Task: estimate the r²SCAN+rVV10 result for rhombohedral ordered Cd0.25Hg0.75S0.75Se0.25 (space group R3m).
Answer: volume per atom 26.3 Å³ per atom

Q: What does SevenNet-0+D3(BJ) (machine-learned potential) give for trigonal ZrP2O6F2 (space group P-3m1) ((0001)-plane biaxial strain: +2%)?
A: The volume per atom is 13.6 Å³ per atom.

Task: estimate the PET-OMAD-S (machine-learned potential) result for hexagonal AuSe2 (space group P63/mmc).
Answer: volume per atom 23.9 Å³ per atom

Task: estimate the r2SCAN result for hcp K (space group P63/mmc).
Answer: volume per atom 76.2 Å³ per atom
When K (Im-3m) is measured, the volume is 71.77 Å³/atom (66 K, diffraction).

Q: What does HISS+SOC give for PtS (space group P42/m)?
A: The volume per atom is 17.0 Å³ per atom.
When PtS (P42/mmc) is measured, the volume is 18.36 Å³/atom (diffraction).

Task: estimate the PET-OMat-S (machine-learned potential) result for orthorhombic ZrTa3B4 (space group Pmm2).
Answer: volume per atom 11.9 Å³ per atom

Task: estimate the r2SCAN result for hexagonal ZrNbVN3 (space group P6322).
Answer: volume per atom 10.9 Å³ per atom

Q: What does vdW-DF2 give for monoclinic YCuZn (space group C2/m)?
A: The volume per atom is 20.7 Å³ per atom.

Task: estimate the PBEsol result for LiCO3 (space group R-3c).
Answer: volume per atom 9.7 Å³ per atom

Q: What does r2SCAN give for cubic Fe2Rh (space group Fd-3m) (remark: doubtful)?
A: The volume per atom is 12.7 Å³ per atom.

Q: What does PET-MAD-S 1.6+D3(BJ) (machine-learned potential) give for rhombohedral Mg2NH (space group R-3m)?
A: The volume per atom is 12.7 Å³ per atom.

Task: estimate the MACE-MPA-0 (machine-learned potential) result for tetragonal Ba3BeN2O (space group P4/mmm).
Answer: volume per atom 20.9 Å³ per atom

Q: What does rev-vdW-DF2 give for Li2InGaSe4 (space group I-4)?
A: The volume per atom is 25.0 Å³ per atom.

Task: estimate the PBEsol result for Ir2Rh (space group Immm).
Answer: volume per atom 13.9 Å³ per atom

Q: What does HSE06 give for tetragonal TiCo2Al2 (space group I4/mmm) (pressure: 4 GPa) (remark: doubtful: it relaxed to a cell whose proportions differ from the given one's by over 8%)?
A: The volume per atom is 13.5 Å³ per atom.

Task: estimate the BEEF-vdW result for tetragonal Ti2NbMoN2 (space group P4mm).
Answer: volume per atom 12.5 Å³ per atom